DFT results

quicklime by PBE0 → theoretical bandgap energy 6.47 eV; vs experiment: band gap = 7.0 eV
NaIn$_2$ (P6$_3$/mmc, no. 194) by r2SCAN (remark: without LO-TO splitting) → top zone-centre optical mode 159 1/cm
ZnHgTe$_2$ (P$\bar{4}$m2, no. 115) by PET-OMAD-S (machine-learned potential) → modulus of rigidity (Hill average) 16.52 GPa, VRH-averaged elastic modulus E 44.12 GPa, highest Γ-point phonon frequency of the simulation cell 172.6 1/cm, enthalpy of mixing ΔH$_{mix}$ from the F$\bar{4}$3m end members ZnTe and HgTe 10.93 meV atom⁻¹, ν$_{VRH}$ 0.335, isotropic aggregate V$_P$ 3.099 km s⁻¹
CsCl-type rubidium chloride by PBE → static dielectric constant 9.3; vs experiment: RbCl (Fm-3m): static permittivity = 4.91 (298 K, at 5 kHz)